Task: estimate the DFT-r2SCAN result for HfTiW14 (Cmmm, No. 65).
Answer: bandwidth of hyperbolic dispersion 0.00 eV and avg. Im ε_inter for λ from 800 to 2500 nm 38

In the lab, CsS3 (P-1) shows a volume of 30.64 Å³/atom (diffraction).
Task: estimate the r²SCAN+rVV10 result for CsS3 (P-1).
Answer: volume 30.2 Å3/atom

Task: estimate the DFT-r2SCAN result for CHfInNb (P-3m1, No. 164).
Answer: volume 16.7 Å3/atom

Q: What does DFT-r2SCAN give for Sc6AsS4 (Cmcm)?
A: The interband contribution to ε2 at 0.5 eV is 70, the interband contribution to ε2 at 0.75 eV is 45, the interband contribution to ε2 at 1 eV is 35, the interband contribution to ε2 at 1.25 eV is 25, the interband contribution to ε2 at 1.5 eV is 15 and the interband contribution to ε2 at 2 eV is 8.7.